Calculated properties

Na3AsS4 [I-43m], (100) surface / r2SCAN+rVV10 / γ$_{surf}$ 0.42 J/m2
tetragonal CsLiBr$_2$ [P4/nmm] / hybrid DFT (HSE06) / calculated direct gap E$_g$^dir 5.84 eV / calculated E$_g$ (with SOC) 5.50 eV
trigonal Li$_2$PbF$_6$ (lithium hexafluoroplumbate) [P$\bar{3}$1m] / DFT (r2SCAN) / bulk modulus K 63 GPa
orthorhombic AsPO$_4$(011) surface [Pnma] / r2SCAN+rVV10 / γ$_{surf}$ 0.68 J/m2
rhombohedral CoMnN$_2$ [R$\bar{3}$m] / DFT (r2SCAN) (remark: the magnetic order is undecided) / magnetization M 0.00 μB per atom
cubic SnF$_3$ [Fm$\bar{3}$m] / DFT (r2SCAN) / magnetization M 0.00 μB per atom
monoclinic Ca$_2$RhIrO$_6$ [C2/m] / DFT (r2SCAN) / atomic volume 11.2 Å3/atom
triclinic SbI$_3$Br$_2$Cl$_6$ [P$\bar{1}$] / r2SCAN+rVV10 / calculated band gap 1.32 eV
Gd3ScO6 [Ia-3] / hybrid DFT (HSE06) / maximum on-site magnetic moment 6.87 Bohr magnetons / μ$_{0M}$ 0.00 T / energy of the lowest non-ferromagnetic order relative to the ferromagnetic state -3 meV per magnetic atom
orthorhombic Pd$_4$InSi(010) surface [Pmc2$_1$] / DFT (r2SCAN) / γ$_{surf}$ 1.25 J/m2
BaMn2O3 [Immm] / DFT (r2SCAN) / atomic volume 14.0 Å3/atom; vs experiment: volume = 14.23 Å³/atom (diffraction)
tetragonal LaMnB(001) surface [P4/nmm] / DFT (r2SCAN) / γ$_{surf}$ 0.50 J/m2
hexagonal NiPdSi [P$\bar{6}$2m] / r2SCAN+DMFT at 600 K with a fixed double counting / minimum of the magnetic-ion character at the VBM and at the CBM (DMFT, 0 if gapless or if the gap is set by a wide band) 0.00 %
trigonal Ca$_2$SnCl$_6$ [P$\bar{3}$1m] / r2SCAN+rVV10 / ρ$_{calc}$ 2.70 g cm⁻³ / ΔE vs. competing phases 41 meV/atom / cohesive energy of the solid 3.99 eV atom⁻¹
orthorhombic BiTa$_2$O$_6$F(010) surface [Imma] / DFT (r2SCAN) (remark: perhaps lowered by a distortion) / γ$_{surf}$ 0.76 J/m2
monoclinic Y$_2$S$_3$ (yttrium sulfide) [C2/m] / DFT (r2SCAN) / calculated band gap 2.07 eV; vs experiment: Y2S3 (monoclinic, P21/m): band gap = 2.58 eV
trigonal SrZn$_2$N$_2$ [P$\bar{3}$m1], gap: own, wavelength: 589, thickness: 500 / r2SCAN with independent particles and r2SCANh's gap / variation of the optical absorption onset with polarisation 0.15 eV / abs. coeff. (589 nm) 5.41 per μm / photovoltaic efficiency limit for an absorber thickness of 500 nm 28.8 % / electronic contribution to the relative permittivity at the independent-particle level 6.54
tetragonal ScTiP [P4/nmm] / DFT (r2SCAN) / atomic volume 16.6 Å3/atom
MnRh2O4 [Fd-3m] / r2SCAN+U / maximum on-site magnetic moment 4.04 Bohr magnetons / μ$_{0M}$ 0.00 T / energy of the lowest non-ferromagnetic order relative to the ferromagnetic state -10 meV per magnetic atom
monoclinic Ca$_2$Mg(BO$_3$)$_2$ [C2/m] / AFQMC on cohesion (with the RPA's size correction) / cohesive energy from auxiliary-field quantum Monte Carlo 6.166 eV atom⁻¹ / fraction of the cohesive energy due to electron correlation 28 %
monoclinic Ag$_2$CdGeTe$_2$Se$_2$ [C2] / hybrid DFT (HSE06) / calculated direct gap E$_g$^dir 0.80 eV
tetragonal Cd$_3$BeS$_4$ [I$\bar{4}$2m] / G₀W₀@HSE06 / minimum direct G0W0 band gap (HSE06 starting point) 3.33 eV / G0W0 offset of the lowest direct gap above the band gap (HSE06 starting point) 0.00 eV
monoclinic Sc$_4$SiN$_3$(20$\bar{1}$) surface [C2/m] / DFT (r2SCAN) / γ$_{surf}$ 1.57 J/m2
orthorhombic SrIn$_2$O$_4$ (strontium indate) [Pnma] / DFT (r2SCAN) / enthalpy of formation -2.24 eV atom⁻¹
tetragonal DyMgSn [I4/mmm] / r2SCAN+rVV10 / rigidity modulus 43.9 GPa / Young's modulus (Y) 107 GPa
AgAlGeSe4 [I-4] / DFT (r2SCAN) / bulk modulus K 36 GPa
trigonal BiInTe [P$\bar{3}$m1] / r2SCAN+rVV10 / atomic volume 36.5 Å3/atom
trigonal Mg$_3$O(OH)$_4$ [P$\bar{3}$m1] / r2SCAN+rVV10 / bulk modulus K 67 GPa
HfVMo [Imma], (100) surface / DFT (r2SCAN) / γ$_{surf}$ 2.71 J/m2
trigonal YCrTeO$_6$ [P$\bar{3}$1c] / hybrid DFT (HSE06) / maximum on-site magnetic moment 2.44 Bohr magnetons / μ$_{0M}$ 0.00 T / energy of the lowest non-ferromagnetic order relative to the ferromagnetic state -4 meV per magnetic atom
Zr3P [Cmcm] / DFT (r2SCAN) / rigidity modulus 55.9 GPa / Young's modulus (Y) 146 GPa
rhombohedral Ga$_3$VO$_7$ [R3m] / AFQMC on the volume (with the RPA's size correction) / bulk modulus K calculated with AFQMC 149.6 GPa / equilibrium volume V$_0$ from auxiliary-field QMC 11.99 Å3/atom / AFQMC volume correction 1.0 %